{"compound": "rhombohedral ordered In0.2Ga0.2Al0.6N", "space_group": "R3m", "method": "PBEsol", "elastic constant C13 [GPa]": 86.51, "elastic constant C33 [GPa]": 395.8, "elastic constant C44 [GPa]": 76.87, "Poisson's ratio (Hill average)": 0.278, "Vickers hardness (empirical estimate) [GPa]": 14.27, "longitudinal speed of sound in a polycrystal [km/s]": 7.997}
{"compound": "tetragonal AgNi2Ga", "space_group": "P4/mmm", "method": "HSE06", "lowest optical phonon at the zone centre (negative if imaginary) [cm⁻¹]": 103.8}
{"compound": "rhombohedral Y2Sc3N5", "space_group": "R3m", "method": "PBEsol", "static dielectric constant": 13.4}
{"compound": "trigonal InAl5AsSb5", "space_group": "P3m1", "system": "at 3 GPa", "method": "PBEsol", "calculated band gap [eV]": 0.65}
{"compound": "9R-BaRuO3", "space_group": "R-3m", "system": "-1.6% uniaxial strain parallel to [0001]", "method": "PET-MAD-S 1.6 (machine-learned potential)", "volume [Å³/atom]": 13.6, "experiment": "unstrained BaRuO3 (R-3m): volume 13.78 Å³/atom (diffraction)"}
{"compound": "rhombohedral Ag6N2O6SeS", "space_group": "R3", "method": "r2SCAN+rVV10", "volume [Å³/atom]": 14.1}
{"compound": "tetragonal Mg3Cu4Al", "space_group": "P4/mmm", "method": "HSE06", "remark": "doubtful: it includes the strain energy of another functional's geometry", "formation energy [eV/atom]": -0.14}
{"compound": "tetragonal CsMgH2F", "space_group": "P4/mmm", "method": "LDA", "calculated band gap [eV]": 1.84}
{"compound": "Hf2TiGeO8", "space_group": "C222", "method": "r2SCAN+D3(BJ)", "calculated band gap [eV]": 3.24}
{"compound": "tetragonal CaPdGeSi2", "space_group": "I4mm", "method": "r2SCAN", "lowest optical phonon at the zone centre (negative if imaginary) [cm⁻¹]": 94.34}
{"compound": "orthorhombic V2O5", "space_group": "Pmmn", "system": "-3% (100) biaxial strain", "method": "HSE06", "calculated band gap [eV]": 3.24, "experiment": "unstrained V2O5 (Pmmn): band gap 2.1 eV"}
{"compound": "BaMg2SeS2", "space_group": "Immm", "system": "-1.5% uniaxial strain along [001]", "method": "r2SCAN", "longest distance from S to its first shell of neighbours [Å]": 2.649, "mean transverse strain [%]": 0.389}